First-principles data

At the r²SCAN+rVV10 level, orthorhombic RuICl2 in No. 63 shows a volume of 26 Å³/atom.
According to r2SCAN, tetragonal Pd7ZnP2Te2 in No. 139 has a volume of 18 Å³/atom.
At the r²SCAN+rVV10 level, K2SnAs2 in Ibam shows a volume of 33 Å³/atom.
According to r2SCAN, monoclinic Na2MgHfS4 in No. 10 has a volume of 20 Å³/atom.
At the r²SCAN+U level, monoclinic RbCuCrF6 in No. 5 shows a volume of 15 Å³/atom.
At the r²SCAN+rVV10 level, monoclinic BiAtCl2 in No. 12 shows a volume of 36 Å³/atom.
At the r²SCAN+U level, monoclinic Ca15NiIr4O24 in No. 3 shows a volume of 13 Å³/atom.
At the r2SCAN level, tetragonal HfPd6Ga in No. 123 shows a volume of 15 Å³/atom.
At the r²SCAN+rVV10 level, tetragonal RbMg2TlBi2 in No. 99 shows a volume of 33 Å³/atom.
At the r2SCAN level, rhombohedral Sc3Rh4Al in No. 166 shows a volume of 16 Å³/atom.
According to r²SCAN+rVV10, C5H9N2O8Y in C2221 has a volume of 10 Å³/atom. Experimentally, it has a volume of 10.38 Å³/atom (296 K, diffraction).
At the r²SCAN+rVV10 level, monoclinic SbPS4 in No. 11 shows a volume of 25 Å³/atom. In experiments on SbPS4 (P-1), the volume is 25.58 Å³/atom (293 K, diffraction).
According to r²SCAN+rVV10, triclinic C4H10CaN2O5 in No. 2 has a volume of 8 Å³/atom. Experimentally, C4H10CaN2O5 (P-1) has a volume of 8.92 Å³/atom (296 K, diffraction).
At the r²SCAN+rVV10 level, monoclinic Ta2VS6 in No. 12 shows a volume of 20 Å³/atom.
According to r2SCAN, tetragonal Fe4Zn3 in No. 139 has a volume of 13 Å³/atom.
At the r2SCAN level, orthorhombic Mg2AgAl in No. 63 shows a volume of 19 Å³/atom.
At the r²SCAN+U level, Cr2O2(PO4)(P2O7) in P21/c shows a volume of 12 Å³/atom.
At the r2SCAN level, monoclinic Cs2La2CeO6 in No. 12 shows a volume of 22 Å³/atom.
At the r²SCAN+U level, rhombohedral Ba3Co2O8 in No. 166 shows a volume of 15 Å³/atom.
At the r2SCAN level, orthorhombic Ta(PO4)2 in No. 62 shows a volume of 14 Å³/atom.
According to r²SCAN+rVV10, monoclinic Ba5RhP in No. 11 has a volume of 45 Å³/atom.
According to r²SCAN+U, trigonal Cs3BaMn2F9 in No. 164 has a volume of 19 Å³/atom.
At the r2SCAN level, LuGa3 in Pm-3m shows a volume of 18 Å³/atom. As measured, it has a volume of 18.11 Å³/atom (diffraction).
According to r²SCAN+rVV10, monoclinic WTe2 in No. 12 has a volume of 26 Å³/atom.